DFT results

Au4ZrO4 in P1, #1 by r²SCAN → V/N 14 A^3/atom
Fe6GaGe in P4/mmm by r²SCAN → V/N 12 A^3/atom
SrAg3GaSe4 in P4_2/mmc, #131 by r²SCAN → V/N 24 A^3/atom
BaTiP2 in P4/nmm by r²SCAN → V/N 26 A^3/atom
Na2MnCr2Se6 in C2/m, #12 by r²SCAN → V/N 22 A^3/atom
Y5Sb3O14 in Pm, #6 by r²SCAN → V/N 13 A^3/atom
Ti2CrGa5 in P4/mmm, #123 by r²SCAN → V/N 15 A^3/atom
Cu2PdO3 in C2/c, #15 by r²SCAN+U → V/N 11 A^3/atom
Fe2CoGe in P4/mmm, #123 by r²SCAN → V/N 12 A^3/atom
Ca2Cu5Co4AuGe4O24 in P222, #16 by r²SCAN → V/N 9 A^3/atom
MgSbTe in P4/mmm, #123 by r²SCAN+rVV10 → V/N 31 A^3/atom
TiTa2O7 in Pnna by r²SCAN+rVV10 → V/N 11 A^3/atom
BaPdAl2O5 in Cmcm, #63 by r²SCAN → V/N 14 A^3/atom
CoPt2 in I4_1/amd, #141 by r²SCAN → V/N 14 A^3/atom
Ni3Ga2Sb4 in P2_1/m, #11 by r²SCAN+rVV10 → V/N 19 A^3/atom
MgTiNb2 in P4/nmm, #129 by r²SCAN → V/N 19 A^3/atom
Y4Co3MnO14 in R-3m, #166 by r²SCAN+U → V/N 11 A^3/atom
Cu5MnO4 in Immm, #71 by r²SCAN+U → V/N 16 A^3/atom
MnFeSi5 in Cmmm, #65 by r²SCAN → V/N 13 A^3/atom
LaZrO2 in C2/m by r²SCAN → V/N 16 A^3/atom
AgCu2PO4 in P-42c, #112 by r²SCAN+rVV10 → V/N 12 A^3/atom
SnMo3SiN5 in P-1, #2 by r²SCAN+rVV10 → V/N 12 A^3/atom
LiMoO2 in R-3m by r²SCAN+U → V/N 10 A^3/atom
AgNiFeSnO5 in Cmc2_1, #36 by r²SCAN+U → V/N 11 A^3/atom
Nb2Te5 in P2/m, #10 by r²SCAN+rVV10 → V/N 28 A^3/atom
PrZn3WN5 in P1, #1 by r²SCAN → V/N 14 A^3/atom
Mo4Ir5Ge in P2_1/m, #11 by r²SCAN → V/N 15 A^3/atom
Tl2NiGeO5 in P-1, #2 by r²SCAN+U → V/N 14 A^3/atom
ringwoodite (magnesium orthosilicate) by r²SCAN → V/N 9 A^3/atom; vs expt.: volume = 9.36 Å³/atom (diffraction)
YC3N5 in P1 by r²SCAN+rVV10 → V/N 14 A^3/atom
CuZr2MoN4 in P-1, #2 by r²SCAN → V/N 12 A^3/atom
NiAs-type manganese monoxide by r²SCAN+U → V/N 11 A^3/atom; vs expt.: MnO (Fm-3m): volume = 10.98 Å³/atom (diffraction)